Calculated properties

cubic SrTiO3 in Pm-3m, uniaxially strained by +2% along [110], zero transverse strain
functional: GGA-PBEsol
hole mass (harmonic mean over directions): 1.168 m_e
energy relative to the unstrained cell: 4.856 meV/atom
uniaxial stress, positive in tension: 6.435 GPa

α-GeTe, pressure: 6 GPa
functional: SevenNet-l3i5 (machine-learned potential)
remark: doubtful
volume: 24.5 Å³/atom
observed: GeTe (Fm-3m) at ambient pressure: volume = 26.81 Å³/atom (diffraction)

Au1 Cu1 Pd1 Sn1 in F-43m, pressure: 5 GPa
functional: GGA-PBEsol
lattice constant a: 6.285 Å
density: 12.99 g/cm³
mean distance to the nearest neighbour: 2.722 Å
mean distance from the Au site to its 8 nearest neighbours: 2.722 Å

Ag1 Al4 Ni2 Ru1 in R-3m
functional: GGA-PBE
lattice constant a: 4.224 Å
lattice constant c: 21.04 Å
density: 6.653 g/cm³
mean distance to the nearest neighbour: 2.528 Å
shortest distance from Al to its first shell of neighbours: 2.501 Å
longest distance from Al to its first shell of neighbours: 3.122 Å

KHg2 in Imma, -1.2% uniaxial strain along [100]
functional: GGA-PBE
volume: 34.4 Å³/atom
observed: unstrained KHg2 (Imma): volume = 30.55 Å³/atom (diffraction)

Ga1 In1 S1 Se1, free-standing 2D crystal
functional: r²SCAN
remark: doubtful
ionization potential: 5.97 eV

Al2 Ni1 Pt1 in Pmn21
functional: GGA-PBE
longest distance from Al to its first shell of neighbours: 2.962 Å

Cu1 O4 Sn3 in P4mm, +1% (001) biaxial strain
functional: rev-vdW-DF2
density of states within about 0.2 eV of the Fermi level: 0.232 states/eV per atom
energy relative to the unstrained cell: 1.872 meV/atom
mean in-plane stress, positive in tension: 1.830 GPa

Br4 Ti1 in C2/c, +2.4% (001) biaxial strain
functional: r²SCAN+D3(BJ)
energy relative to the unstrained cell: 1.680 meV/atom
mean in-plane stress, positive in tension: 0.474 GPa

Na2InAl in F-43m
functional: GGA-PBEsol
formation energy: 0.00 eV/atom

ceria (CeO2)
functional: GGA-PBEsol
hole mass (harmonic mean over directions): 1.348 m_e

V2TaNbO8 in Pm, spins ferromagnetic
functional: LDA
formation energy: -2.92 eV/atom

Ag2 F1 In2 Sb1 in P4mm, pressure: 10 GPa
functional: LDA
volume: 18.1 Å³/atom

L12 TaRh3 in Pm-3m
functional: MACE-MPA-0 (machine-learned potential)
volume: 14.9 Å³/atom
observed: volume = 14.38 Å³/atom (diffraction)

As1 N1 Pb1 Zr1 in P3m1
functional: GGA-PBE
density of states within about 0.2 eV of the Fermi level: 0.415 states/eV per atom
mean Fermi velocity: 6.929 10⁵ m/s

I3 P3 Ti2 in Pm
functional: r²SCAN+D3(BJ)
mean distance from the Ti site to its first shell of neighbours: 2.504 Å